Calculated properties

With DFT-HSE06, we obtain for Ni₂TiMg (space group Fm-3m) a theoretical bandgap of 0.00 eV.
Calculations on SnSe₂ (space group R-3m) with DFT (LDA) (remark: without LO-TO splitting) yield an ω_max(Γ) of 249 1/cm.
With DFT-HSE06, we obtain for SnGeTe₃ (space group R-3) a theoretical bandgap of 0.00 eV.
Calculations on AlAgMo₃Nb₃ (space group R3) with DFT-PBEsol (remark: doubtful) yield a ρ_ab (phonon-limited, 300 K) of 152.5 uOhm cm, a c-axis electron-phonon resistivity at 300 K of 125.9 uOhm cm, an electron-phonon interaction constant lambda of 1.111 and an average distance an electron travels between collisions at 300 K of 1.151 nm.
Experimentally, SnCu3 (Cmcm) has a volume of 14.29 Å³/atom (293 K, diffraction). Calculations on SnCu₃ (space group P6₃/mmc) with DFT-r2SCAN yield a cell volume per atom of 14.1 Å3/atom.
With DFT-PBEsol, we obtain for beta1-Cu3Al (space group Fm-3m) a softest optical mode frequency at q = 0 (negative if unstable) of 161.7 1/cm.
With DFT-PBEsol, we obtain for InGa3P2As2 (space group P-4m2) a theoretical bandgap of 0.63 eV.
In the lab, PbF2 (cubic, Fm-3m) shows a band gap of 5.0 eV. Calculations on α-PbF₂ (space group Pnma) with DFT (LDA) yield a theoretical bandgap of 4.04 eV.